1. Hg2Zn5Se2Te5 (P1), Bi substituting for Hg (next to 4 Te), 1 in 4: DFT-r2SCAN ΔE<sub>sub</sub> 1.53 eV
2. MgZnIn<sub>4</sub>O<sub>8</sub> (R3m, #160), neutral interstitial O, calculated in a cell of 28 atoms: DFT (LDA) (remark: doubtful) calculated largest energy gap near the Fermi level 0.344 eV
3. La<sub>2</sub>Ni<sub>2</sub>O<sub>5</sub> (P4<sub>2</sub>/m, #84): MACE-MPA-0 (machine-learned potential) lowest ω<sub>opt</sub>(Γ) (< 0 if imaginary) 58.15 cm⁻¹
4. SrPtZn (P-6m2, #187), In at the Zn position, site fraction 1/8: r2SCAN+rVV10 N(E) within ~0.4 eV of E<sub>F</sub> 0.399 states/eV per atom
5. RbBS<sub>2</sub>, (11-20)-cut slab, with a thickness of about 8 Å: sX-LDA calculated E<sub>g</sub> (direct) 3.380 eV
6. Pd<sub>3</sub>AgCu<sub>4</sub>In<sub>4</sub> (P3m1, #156): TASK N(E) within ~0.4 eV of E<sub>F</sub> 0.300 states/eV per atom
7. Fr<sub>2</sub>Se (Fm-3m, #225): DFT-r2SCAN electron effective mass 0.28 m_0
8. Heusler MgNi<sub>2</sub>Sb, (110) surface plane, 4.3 Å thick film: DFT-r2SCAN specific surface energy 0.79 J/m^2
9. Rh3Ni4, (001) film, about 12 Å thick ({100} on the underlying cubic axes): DFT-HSE06 calculated bandgap energy 0.00 eV
10. Be2STe (I-42d), As substituting for S, 1 in 8: DFT-HSE06 (remark: doubtful) total spin moment m<sub>s</sub> of the cell 1 μ_B
11. AlTiTaO6 (P42nm), neutral Al vacancy, 36-atom cell: TM (remark: doubtful: the moment doesn't fit the electron count, so bands are partly filled on this k-mesh) calculated largest energy gap near the Fermi level 2.177 eV, calculated E<sub>gap</sub> (HOMO-LUMO) 0.000 eV
12. La<sub>2</sub>RuPt<sub>3</sub>P<sub>4</sub> (P-4m2, #115), Sc at the La position, site fraction 1/8: rMS-RPBEl (remark: doubtful: it includes the strain energy of another functional's geometry) ΔE<sub>sub</sub> 1.33 eV
13. AlBiSe (P21/m): HSE06+D3 calculated bandgap energy 1.05 eV
14. SnGe<sub>2</sub>Si<sub>3</sub>N<sub>8</sub> (Cc, #9): DFT-r2SCAN density 4.549 g/cm^3, nearest-neighbor distance averaged over all atoms 1.766 angstrom, a-axis lattice constant 8.103 angstrom, b lattice parameter 14.11 angstrom, cell parameter along the c axis 5.880 angstrom, ∠(a, c) of the conventional cell 91.69 °
15. VRuCoSi<sub>3</sub> (R3m, #160), Pt at the Ru position, site fraction 1/4: rMS-RPBEl N(E) within ~0.4 eV of E<sub>F</sub> 0.593 states/eV per atom
16. Y<sub>2</sub>Ir<sub>4</sub>GaGe<sub>3</sub> (P-4m2, #115), neutral vacant Ge site (4-fold site), calculated in a cell of 30 atoms: DFT-r2SCAN N(E) within ~0.4 eV of E<sub>F</sub> 0.409 states/eV per atom
17. BaSr<sub>2</sub>Cu (R3m, #160): r2SCAN+rVV10 N(E) within ~0.4 eV of E<sub>F</sub> 0.997 states/eV per atom
18. CdZnSeTe (Cc), (010) surface, 12.9 Å film: DFT-HSE06 CBM depth below vacuum 3.75 eV
19. TaVMoC<sub>2</sub> (R3m, #160), neutral vacant Mo site, 35-atom cell, chemical potentials of the pure elements: DFT-PBEsol energy of formation 3.23 eV
20. GeCu<sub>2</sub>O<sub>4</sub> (Fddd, #70), Mo at the Ge position, site fraction 1/4: DFT-r2SCAN total spin moment m<sub>s</sub> of the cell 0.000 μ_B, largest on-site spin moment 0.581 μ_B
21. Zn<sub>3</sub>Mo<sub>2</sub>O<sub>9</sub> (P2<sub>1</sub>/m, #11): N12-SX calculated largest energy gap near the Fermi level 4.706 eV, calculated E<sub>gap</sub> (HOMO-LUMO) 4.706 eV
22. Cr<sub>3</sub>CN (Cmcm, #63), P at the N position, site fraction 1/6: DFT-r2SCAN a-axis lattice constant 2.805 angstrom, b lattice parameter 9.370 angstrom, cell parameter along the c axis 6.886 angstrom, average nearest-neighbor distance at the 6-coordinate dopant site 2.172 angstrom, per-atom volume change ΔV/V<sub>0</sub> 4.217 %
23. Ti<sub>3</sub>C<sub>2</sub>N (C2/m, #12), Mo at the Ti position (site 2 of 2), site fraction 1/15: DFT-r2SCAN a-axis lattice constant 5.257 angstrom, b lattice parameter 9.129 angstrom, cell parameter along the c axis 3.040 angstrom, average nearest-neighbor distance at the 6-coordinate dopant site 2.167 angstrom, per-atom volume change ΔV/V<sub>0</sub> 0.221 %
24. TaNbMo<sub>2</sub> (P4/mmm, #123): DFT-HSE06 (remark: doubtful: it includes the strain energy of another functional's geometry) enthalpy of formation -0.17 eV atom⁻¹
25. MoCo<sub>3</sub> (Pmmn, #59), (100) surface plane, 6.0 Å thick film: optB88-vdW N(E) within ~0.2 eV of E<sub>F</sub> 1.085 states/eV per atom, spin polarization P close to the Fermi level -41.67 %, largest on-site spin moment 0.944 μ_B
26. Mo<sub>5</sub>Se<sub>8</sub>Te<sub>2</sub>, neutral vacant Te site (site 2 of 2) in a sheet, calculated in a cell of 30 atoms: DFT-r2SCAN thickness d from the bottommost to the topmost atom 3.749 angstrom, average outward displacement of the defect's nearest neighbors -0.015 angstrom, largest atomic shift in the host crystal 0.168 angstrom
27. CaAl<sub>2</sub>O<sub>4</sub> (P2<sub>1</sub>/m, #11), Ni at the Ca position, site fraction 1/4: TM calculated E<sub>gap</sub> (HOMO-LUMO) 1.622 eV
28. ZnO (Pnma): DFT-PBEsol volume per atom 12.1 Å³ per atom [measured: ZnO (P63mc): volume = 11.90 Å³/atom (298 K, diffraction)]
29. MgB4 (Pnma), (001) surface, 14.8 Å film: SCAN+rVV10 calculated bandgap energy 0.00 eV
30. MoReSn<sub>2</sub>S<sub>8</sub> (P-6m2, #187), Al at the Sn position, 12.5% Al doping: rVV10 N(E) within ~0.4 eV of E<sub>F</sub> 0.276 states/eV per atom
31. ScPdIn<sub>2</sub> (C2/m, #12), (110) surface plane, 11.2 Å thick film: DFT-r2SCAN specific surface energy 1.08 J/m^2
32. Ba<sub>2</sub>SrCr<sub>2</sub>O<sub>8</sub> (R3m, #160), N at the O position (site 1 of 4), site fraction 1/16: DFT-r2SCAN N(E) within ~0.4 eV of E<sub>F</sub> 0.300 states/eV per atom, spin polarization P close to the Fermi level 98.92 %, total spin moment m<sub>s</sub> of the cell 3 μ_B, largest on-site spin moment 0.948 μ_B